DFT results

| Crystal | Space group | System | Method | Remark | Computed bandgap [eV] | observed |
|---|---|---|---|---|---|---|
| MnP-type tungsten phosphide | Pnma, No. 62 | (110) facet, 8.4 Å thick layer | DFT-HSE06 | - | 0.00 | bulk WP (Pnma): band gap 0 eV (a metal, no gap) |
| HfMoN2 | Pnma | (100) surface, 13.6 Å film | vdW-DF2 | - | 0.00 | - |
| Cu2S3SeSiZn | Cm, No. 8 | (010) facet, 7.4 Å thick layer | r2SCAN+D3(BJ) | - | 1.97 | - |
| Mg2ZnO3 | Cmc21 | (100) surface, 9.8 Å film | DFT-HSE06 | - | 4.10 | - |
| BeMg3S4 | I-42m | - | DFT-PBEsol | - | 3.36 | - |
| La3NiPt3 | Imm2, No. 44 | (100) facet, 6.0 Å thick layer | DFT-HSE06 | - | 0.00 | - |
| Sc4PdNi2Zn | R-3m | (10-10) surface, 3.9 Å film | DFT-HSE06 | - | 0.00 | - |
| AgAu3Zn4 | R-3m, No. 166 | (11-20) facet, 11.0 Å thick layer | DFT-HSE06 | - | 0.00 | - |
| In3S2Se2 | C2/m, No. 12 | (010) facet, 5.8 Å thick layer | TASK | - | 0.00 | - |
| CoFe2Pt3 | - | (010) slab, film thickness ca. 11 Å, Miller indices {110} referred to the underlying tetragonal lattice | DFT-r2SCAN | - | 0.00 | - |
| NbO8VY2 | I-4m2, No. 119 | - | M05 | - | 5.98 | - |
| AlCMoTi | P63mc, No. 186 | (11-20) facet, 6.0 Å thick layer | HISS | - | 0.00 | - |
| Fe5NiIr5Ga | P1 | - | PBEsol+DMFT | not the ground state | 0.00 | - |
| Mg2Rh | I4/mmm, No. 139 | (110) facet, 8.9 Å thick layer | r2SCAN+rVV10 | - | 0.00 | - |
| AlAs2In2P | Pm, No. 6 | - | DFT-HSE06 | - | 1.10 | - |
| HfSi3Ta4 | I4/mcm, No. 140 | (101) facet, 11.3 Å thick layer | HSE12s | - | 0.00 | - |
| Br6MnV2 | C2/m, No. 12 | - | DFT-HSE06 | not the ground state | 3.41 | - |
| AgS2Y | P-421m, No. 113 | (001) facet, 16.3 Å thick layer | DFT-HSE06 | - | 2.55 | - |
| Ag2AuPt | P-6m2, No. 187 | (11-20) facet, 4.2 Å thick layer | MS-PBEl | - | 0.00 | - |
| Ga2IrO6 | Pnnm, No. 58 | (001) facet, 12.5 Å thick layer | DFT-HSE06 | - | 0.00 | - |
| AcO6ScTe | P312, No. 149 | (11-20) facet, 5.4 Å thick layer | DFT-HSE06 | - | 4.05 | - |
| Pd2Si2Sr | - | (100) slab, ~8 Å thick | TM | - | 0.00 | - |
| NbRh | - | (101) film, about 11 Å thick | DFT-r2SCAN | - | 0.00 | - |
| CoIr2Pt | P4mm, No. 99 | (110) facet, 5.7 Å thick layer | DFT-PBEsol | - | 0.00 | - |